{"formula": "YSc2GaN4", "sg": "Cmmm", "case": "-1.6% biaxial strain in the (001) plane", "xc": "r2SCAN", "atomic volume [A^3/atom]": 11.5}
{"formula": "monoclinic Co3Ag2Cu", "sg": "C2/m", "xc": "PBEsol", "atomic volume [A^3/atom]": 12.8}
{"formula": "Cd4HgSeTe4", "sg": "I-4", "case": "-1.2% uniaxial strain along [110]", "xc": "r²SCAN0+SOC", "atomic volume [A^3/atom]": 33.2}
{"formula": "tetragonal Co5Li", "sg": "P4/mmm", "xc": "HSEsol", "atomic volume [A^3/atom]": 11.3}
{"formula": "SrZrF6", "sg": "Cmme", "xc": "PET-MAD-S 1.6 (machine-learned potential)", "atomic volume [A^3/atom]": 13.7}
{"formula": "hexagonal AuF3 (gold(III) fluoride)", "sg": "P6322", "xc": "MACE-MPA-0 (machine-learned potential)", "atomic volume [A^3/atom]": 15.7}
{"formula": "tetragonal Fe5Ni", "sg": "P4/mmm", "xc": "MEAM (force field)", "remark": "not the ground state; doubtful: it relaxed to a cell whose proportions differ from the given one's by over 8%", "atomic volume [A^3/atom]": 11.7}
{"formula": "alpha-Ta2C", "sg": "P-3m1", "observed": "volume 13.77 Å³/atom (293 K, diffraction)", "xc": "r2SCAN", "atomic volume [A^3/atom]": 13.8}
{"formula": "tetragonal NiAgIn4", "sg": "P4/mmm", "xc": "OFR2", "atomic volume [A^3/atom]": 21.2}
{"formula": "AuCd-type MoIr", "observed": "volume 14.64 Å³/atom (diffraction)", "xc": "vdW-DF2", "atomic volume [A^3/atom]": 16.1}
{"formula": "In3BP4", "sg": "Amm2", "xc": "r2SCAN", "atomic volume [A^3/atom]": 21.9}
{"formula": "orthorhombic HfZrN", "sg": "Cmmm", "xc": "PET-OMAD-S (machine-learned potential)", "atomic volume [A^3/atom]": 15.4}